cubic Mn3SiB in Pm-3m, cubic, (310)-oriented surface; r²SCAN (remark: perhaps lowered by a distortion); surface energy per unit area 1.35 J m⁻²
monoclinic Mg2VSe4F in P21/m, monoclinic; r2SCAN+rVV10; volume 20.4 A^3/atom
tetragonal HgIn2SnAs4 in I-42m, tetragonal, (114)-oriented surface; r2SCAN+rVV10; surface energy per unit area 0.68 J m⁻²
monoclinic CoGeS3 in Cc, monoclinic; HSE06; computed bandgap energy 2.34 eV
orthorhombic HgSe in Pnma, orthorhombic; r2SCAN+rVV10; volume 27.0 A^3/atom [experiment: HgSe (F-43m): volume = 27.98 Å³/atom (diffraction)]
monoclinic NbSiO4 in C2, monoclinic; r2SCAN+rVV10; total magnetic moment per atom 0.00 Bohr magnetons per atom
Ti2AsF in Pc; r2SCAN+rVV10; volume 15.1 A^3/atom
triclinic Ba2CuTaTe5 in P1, triclinic; r²SCAN; calculated density 6.66 g/cm^3; formation energy with respect to competing phases 211 meV atom⁻¹; atomisation energy per atom 3.96 eV per atom; DOS at the Fermi level 0.35 per eV per atom